Al$_2$CaSiO$_6$ (Cc) | r²SCAN | formation energy from the elements: -3.25 eV atom⁻¹; vs lab value: Al2CaSiO6 (clinopyroxene, C2/c): formation enthalpy -3.4275 eV/atom (298 K)
Li2NiSi3 (R-3m) | r²SCAN | net magnetization: 0.00 Bohr magnetons per atom
CeMg5As4 (P-3m1) | r²SCAN | mass per unit volume: 4.16 g/cm^3 | signed distance to the hull of all other phases (positive above): 30 meV atom⁻¹ | cohesive energy (E$_{coh}$): 3.32 eV atom⁻¹ | density of states at the Fermi level: 0.27 per eV per atom
chalcopyrite LISe | GGA-PBE | mass per unit volume: 4.29 g/cm^3 | signed distance to the hull of all other phases (positive above): -72 meV atom⁻¹ | cohesive energy (E$_{coh}$): 3.17 eV atom⁻¹; vs lab value: LiInSe2 (orthorhombic, Pna21): density 4.47 g/cm³
CuB5Se4 (I-4, #82) | r²SCAN | net magnetization: 0.00 Bohr magnetons per atom
TaPbO$_4$ (C2/c) | r²SCAN+rVV10 | computed lowest direct bandgap: 2.27 eV
holmium scandate (HoScO$_3$) (Cmcm) | optB86b-vdW | average volume per atom: 11.8 Å3/atom; vs lab value: HoScO3 (Pnma): volume 12.26 Å³/atom (diffraction)
InCdPbF$_7$ (Cm) | HSE06 | average volume per atom: 16.1 Å3/atom
CsZnSb (P4/nmm) | GGA-PBE | mass per unit volume: 5.05 g/cm^3 | signed distance to the hull of all other phases (positive above): 50 meV atom⁻¹ | cohesive energy (E$_{coh}$): 1.85 eV atom⁻¹ | density of states at the Fermi level: 0.18 per eV per atom
AgK$_2$Sb (Cmcm) | r²SCAN | average volume per atom: 34.2 Å3/atom; vs lab value: AgK2Sb (C2221): volume 33.97 Å³/atom (diffraction)
BiSI (F-43m) | r²SCAN+rVV10 | mass per unit volume: 5.55 g/cm^3 | signed distance to the hull of all other phases (positive above): 38 meV atom⁻¹ | cohesive energy (E$_{coh}$): 2.82 eV atom⁻¹; vs lab value: BiSI (paraelectric phase I, Pnma): density 6.6 g/cm³
MnNiK$_2$Te$_3$ (Cm) | r²SCAN | net magnetization: 0.00 Bohr magnetons per atom
Pd3Se2S4 (P-1) | r²SCAN | average volume per atom: 22.6 Å3/atom
Al$_3$Th$_2$C$_4$ (P3m1) | GGA-PBE | formation energy from the elements: -0.19 eV atom⁻¹
CaLiN (Pnma) | r²SCAN+rVV10 | formation energy from the elements: -0.77 eV atom⁻¹
Cu$_5$O$_6$ (C2/m) | r²SCAN+rVV10 | formation energy from the elements: -0.71 eV atom⁻¹